Calculated properties

Crystal  Space group  System  Functional  Remark  Result  lab value
Si vacancy near the interface of pseudomorphic Si0.5Ge0.5 on Si(001)  -  2.0 Å into the Si from interface 1, at a site bonded to 4 Si  HSE06  one site in one model; a nearby site is lower; a lower state of another sort isn't counted; this method missed its lab check; includes rebonding  ΔQ (0/-2) 9.6 amu^½ Å  -
B- and P-doped silica glass with B:P:Si = 3:2:14 (simulated as Si28B6P4O75)  -  reaction Si-O + NH3 → Si-NH2 + H-O of one molecule with one Si-O bond, one bond selected for low product energy, r = 1.65 Å, CN(attacked Si) = 4 O, CN(leaving O) = 1 P + 1 Si, angle at the leaving atom 137°  PBE0-D3(BJ) on r2SCAN+rVV10 geometries  not checked against measurements; the glass is a bond-switching model  pre-reaction complex (PRC) formation energy from the free gas molecule and the empty glass host -0.30 eV  -
reduced-density amorphous InGaZnO4 (ρ = 5.53 g cm⁻³)  -  O atom (bonded to 1 In, 2 Ga and 1 Zn; 3.84 Å from the defect) at interstitial H (charge +1; as a hydroxyl; nearest metals In at 2.7 Å, In at 2.7 Å, Ga at 2.9 Å, In at 3.6 Å and Ga at 4.0 Å)  r2SCAN  not checked against measurements; a learned potential made the glass; without the cell's charged background, about 0.2 eV higher per unit of positive charge; with the core hole its sign may differ  O 1s binding energy shift without final-state effects, relative to the O average in the defect-free film 0.32 eV; change in the atom's initial-state O 1s binding energy on introducing the defect -0.03 eV  -
the gas-phase dissociative electron attachment e⁻ + CF3CH=CF2 → CF3CCF2⁻ + H  -  parent molecule: 1,1,3,3,3-pentafluoropropene  PBE0-D3(BJ)//ωB97X-D3(BJ)  not checked against measurements  thermodynamic threshold energy at 0 K 2.08 eV  -
splitting of NiCl(NH2)⁺ in vacuum into neutral NiCl and the NH2 cation  -  -  ωB97M-V//ωB97X-D3(BJ)  not checked against measurements; a ground state's spin is unsure; spin-contaminated; an electronic state is unsure  0 K dissociation energy 4.65 eV  -
rutile tin dioxide  P4_2/mnm, no. 136  (Sb_{Sn} + V_{O}) complex, charge +1, atom: Sn with 5 O at 2.00 to 2.07 Å, 2.2 Å from the defect  r2SCAN  the vacancy's electrons may be shared out unevenly  net Bader charge on Sn in the ground state 2.42 e; change in Sn Bader charge relative to the perfect crystal -0.16 e  -
gas-phase dissociation HtBu-amd → (CH3)3CNHC(CH2)NC(CH3)3 + H  -  parent molecule: N,N'-di-tert-butylacetamidine  B2GP-PLYP-D3(BJ)//ωB97X-D3(BJ)  not checked against measurements  energy required to break the bond at T = 0 K 4.05 eV  -
monoclinic hafnium oxide  -  (H_{i} + H_{i}) complex, μ_tot(q = +2) = 0 μB, μ_tot(q = +1) = 1 μB  HISS  one charge is never the lowest (negative U); the pair isn't bound at some charges; this method missed its lab check  (+2/+1) double donor level above the valence band 6.08 eV; (+2/+1) double donor level below the conduction band 0.50 eV  -
Y/Al co-doped CaTiO3 perovskite (3 Y replacing Ca and 3 Al replacing Ti per 8 f.u.)  -  single quasirandom supercell with P1 symmetry at zero stress, pseudocubic axes a, b, c from shortest to longest  r2SCAN+rVV10  not checked against measurements  unit-cell edge length a 3.754 angstrom; lattice parameter b 3.766 angstrom; lattice parameter c 3.779 angstrom; volume per formula unit 53.43 Å³  -
bare Cu(111)  -  (dimethylamino)dimethyl(3,3,3-trifluoropropyl)silane adsorbed, 0.88 nm² cell  r2SCAN+rVV10  crowded by its periodic images  closest N···Cu contact, N of the molecule to Cu of the surface 2.35 angstrom; largest Si-N bond stretch on adsorption 4 %; net Bader charge on the adsorbed molecule -0.04 e  -
polar orthorhombic zirconia  -  Mn_{Zr} defect  DD-RSH-CAM  this charge state isn't settled  d_min(Mn–O), q = -1 1.93 angstrom; off-centre displacement of the Mn atom at charge -1 0.24 angstrom; d_min(Mn–O), q = -2 2.10 angstrom; off-centre displacement of the Mn atom at charge -2 0.10 angstrom; d_min(Mn–O), q = -3 2.12 angstrom; off-centre displacement of the Mn atom at charge -3 0.11 angstrom  -
corundum (alumina)  -  Fe_{i} defect, charge +3, spin 1/2, about Ci symmetry, nucleus: O with 1 Fe at 1.88 Å and 4 Al at 1.91 to 2.16 Å, 1.88 Å from the atom with the most spin, mean of 2 alike  HSE06  -  smallest-magnitude principal value of the ¹⁷O hyperfine tensor 2.95 MHz; intermediate-magnitude principal value of the ¹⁷O hyperfine tensor 7.70 MHz; ¹⁷O HFC principal value Aii (greatest in magnitude) -9.91 MHz; core-polarization contribution to the ¹⁷O isotropic hyperfine coupling constant 1.00 MHz  -
isolated neutral Ru–Xe atom pair  -  lowest state found, referenced to the free atoms  scalar-relativistic ωB97M-V  not checked against measurements  energy relative to the separated atoms at R = 1.4 Å 51.29 eV; energy relative to the separated atoms at R = 1.5 Å 33.89 eV; energy relative to the separated atoms at R = 1.6 Å 22.50 eV; energy relative to the separated atoms at R = 1.8 Å 9.541 eV; energy relative to the separated atoms at R = 2 Å 3.793 eV; energy relative to the separated atoms at R = 2.2 Å 1.332 eV  -
bixbyite indium oxide  -  (F_{O} + Mg_{In}) complex, charge +1, spin 1/2, on the In site with 6 O at a mean 2.18 Å, about C1 symmetry, nucleus: In with 6 O at 2.12 to 2.29 Å, 2.29 Å from the atom with the most spin  r2SCAN on HSE06 geometries  the isotropic part lacks core polarization  Fermi contact hyperfine parameter a of ¹¹⁵In -53.9 MHz; ¹¹⁵In anisotropic HF coupling A_aniso (A∥ = A_iso + 2A_aniso) -2.33 MHz  -
intermediate in the aqueous oxidation of the Si-Si bond of Si(OH)-Si at a corner of a ten-atom cage cut from silicon and capped with H, as on a (111) face (a cluster model of silicon) by peracetic acid  -  3 further explicit waters, etchant at 1 mol/L, multistep oxidation; at this point: adduct  B3LYP-D4/C-PCM  -  interatomic distance r(Si-Si) for the bond to the departing group 2.482 angstrom  -
filled skutterudite LaRu4P12  -  -  r2SCAN  -  lattice parameter along the a axis 8.085 angstrom  a = 8.056 Å
non-crystalline In-Ga oxide of metal composition In:Ga = 3:1  -  O atom (neighbours In at 2.12 Å (which has 5 O), In at 2.14 Å (5 O), In at 2.16 Å (6 O), In at 2.34 Å (7 O)), pristine, quenched model 1  r2SCAN  not checked against measurements; a learned potential made the glass  O 1s binding energy shift without final-state effects, relative to the O average in the defect-free film -0.09 eV  -
surface reaction BH3_ads → BH2_ads + H_ads on Mo(110) with 7.1 × 10¹⁴ cm⁻² of preadsorbed F  -  supercell area of 1.12 nm²  r2SCAN+rVV10//rev-vdW-DF2  the same calculation in rev-vdW-DF2 missed its lab check on clean surfaces' barriers; the layer rearranges into a higher form than its reference, and a lower one may exist; any barrier to entering the layer is left out  saddle-point energy with respect to the gaseous reactant -2.68 eV  -
wz-AlN with B on 25% of all cation sites, added plane by plane to adjacent (0001) layers  -  Al36B12N48 periodic cell, no epitaxial constraint, relaxed lattice  r2SCAN+rVV10  -  mean BEC of B perpendicular to c 2.11 e; average Born effective charge of B, ∥ c 2.07 e; mean BEC of Al perpendicular to c 2.56 e; average Born effective charge of Al, ∥ c 2.81 e; mean BEC of N perpendicular to c -2.45 e; average Born effective charge of N, ∥ c -2.62 e  -
trigonal Ni2Al3  P-3m1, no. 164  Al_{i} defect  RPBE + dilute-defect thermodynamics  not checked against measurements  E_f,eff (low T, stoichiometric composition) 0.67 eV  -
hydroxylated (010) face of beta-Ga2O3 bearing 5.8 terminal and 5.8 bridging OH groups per square nanometer  -  Cl atom (in Cl3Hf; bonded to Hf; one of 2 alike) of the adsorbed product of the step O-H* + HfCl4 → O-HfCl3* + HCl, surface coverage 0.73 nm⁻²  r2SCAN ΔSCF on r2SCAN+rVV10 geometries  not checked against measurements; the product may have lower forms  Cl 2p3/2 CLS vs. Hf-bonded Cl in gas-phase HfCl4 -2.36 eV; initial-state component of the Cl 2p3/2 binding energy shift with respect to Cl bound to Hf in gaseous HfCl4 -1.44 eV; screening term in ΔEB(Cl 2p3/2) relative to Hf-bound Cl in HfCl4(g) -0.92 eV  -
the gas-phase dissociative ionization e⁻ + SiMe3(NMe2) → SiMe3 + NMe2⁺ + 2 e⁻  -  -  CCSD(T)//ωB97X-D3(BJ)  not checked against measurements; a ground state's spin is unsure; the ion is taken intact, though it has a lower isomer  thermodynamic threshold energy at 0 K 13.07 eV  -
CCHCCHC(a) → CCHC(a) + CHC(a) on the nickel (111) surface  -  -  rev-vdW-DF2  not checked against measurements  ΔrE for separately adsorbed species 0.48 eV  -
gas-phase reaction Hf(CH3O)3Cp + HOSiH2OSiH2OH → Hf(OSiH2OSiH2OH)(CH3O)2Cp + CH3OH  -  second reactant: a molecular model of a pair of neighbouring silanols; surface modeled: silica  r2SCAN-D4//ωB97X-D3(BJ)  not checked against measurements; the new group bends back onto the metal, which a surface may not allow  ΔHr(T = 298 K) -43.8 kJ/mol  -
ZnO (space group P6_3mc) doped with 8.8×10²⁰ cm⁻³ of Zr replacing 2.08% of the Zn atoms  -  neutral dopants in a periodic supercell, undoped r2SCAN lattice parameters, without SOC  LAK on r2SCAN geometries  the same calculation in HSE06 missed its lab check  BM shift (undoped host, RBA, same electron density n) 1.615 eV; electron effective mass from the plasma frequency (undoped host, rigid bands, same n) 0.520 m₀; unscreened Drude plasma frequency of the pure host with equivalent rigid-band electron doping 2.16 eV  -
α-cristobalite SiO2(101) with 4.9 single Si-OH groups per nm²  -  reaction O-SiH3* + H2O2 → O-SiH2(OOH)* + H2 (co-reactant's ligand exchange; following O-H* + SiH3(NiPr2) → O-SiH3* + HNiPr2; the grafted Si is bonded to one O of the surface), 1.63 nm² supercell  HSE06-D3(BJ)//r2SCAN+rVV10  not checked against measurements  adsorption energy before reaction (negative if bound) -0.70 eV; net reaction energy including product desorption, from separated reactants to separated products -0.90 eV; E(separated products, best site found) − E(separated reactants) -1.14 eV; energy change from separated reactants to products still adsorbed on the surface -1.01 eV; desorption energy E_des (gaseous product) 0.10 eV  -
aqueous-phase redox equilibrium [PtCl2(OH)3(H2O)]⁻ + 2 e⁻ + 2 H⁺ ⇌ [PtCl2(OH)(H2O)]⁻ + 2 H2O  -  -  ωB97M-V/C-PCM//B3LYP-D4 with no outer waters  the same calculation in ωB97M-V/SMD missed its lab check  standard reduction potential vs. SHE 1.19 V  -
non-crystalline Ga-Zn oxide of metal composition Ga:Zn = 1:1  -  O atom (bonded to 2 Ga and 2 Zn; 3.17 Å from the defect) at interstitial H (charge -1; as a hydroxyl; nearest metals Ga at 2.4 Å, Ga at 2.5 Å, Zn at 2.5 Å, Ga at 2.7 Å and Ga at 2.9 Å)  r2SCAN  not checked against measurements; a learned potential made the glass; metals trap two of the electrons, and in HSE06 such forms are almost never as stable as charge +1; includes a lasting rearrangement of the glass; without the cell's charged background, about 0.2 eV higher per unit of positive charge; with the core hole its sign may differ  O 1s binding energy shift without final-state effects, relative to the O average in the defect-free film 0.07 eV; change in the atom's initial-state O 1s binding energy on introducing the defect -0.03 eV  -
Ti-doped Σ9 (221)[1-10] symmetric tilt grain boundary in fcc Rh  -  dopant on Rh site, 2.31 dopant atoms/nm²  PBEsol + Landauer transport  the same calculation in r2SCAN missed its lab check on pure metals' clean boundaries; may not be converged  segregation-induced change in GB specific resistance 0.116 fΩ m²; specific resistance 0.523 fΩ m²; average electron reflection coefficient 54.0 %; area-normalized Landauer conductance 1.032 ×10¹⁵ S/m²  -
the gas-phase reaction WI6 + H2O → WI5(OH) + HI  -  -  ωB97M-V//PBE0-D3(BJ)  not checked against measurements  298 K reaction enthalpy -28.9 kJ/mol; reaction Gibbs free energy at 298 K and 1 bar -35 kJ/mol; reaction Gibbs free energy at 500 K and 1 bar -41 kJ/mol; reaction Gibbs free energy at 700 K and 1 bar -47 kJ/mol  -
wz-GaN:Li,P with 12.5% Li and 12.5% P as percentages of all cation sites  -  zero stress, one Ga36Li6P6N48 special quasirandom structure (SQS)  PBEsol  not checked against measurements  c-axis longitudinal speed of sound under open-circuit conditions 7.35 km/s  -
aqueous conversion of [Bi(C2H8NO)(OH)(H2O)5]³⁺ (distorted pentagonal bipyramidal, singlet, ligand bound by 1 alcohol OH, protonated at amine N and coordinated alcohol O) to [Bi(C2H7NO)(H2O)6]³⁺ (dodecahedral, singlet, ligand bound by 1 alcohol OH and 1 amine N, protonated at coordinated alcohol O)  -  balanced by liquid water; ligand, in any protonation state: ethanolamine  PBE0-D3(BJ)/SMD//B3LYP-D4 with no outer waters  not checked against measurements  standard free energy change ΔG° at 25 °C -1.3 kJ/mol  -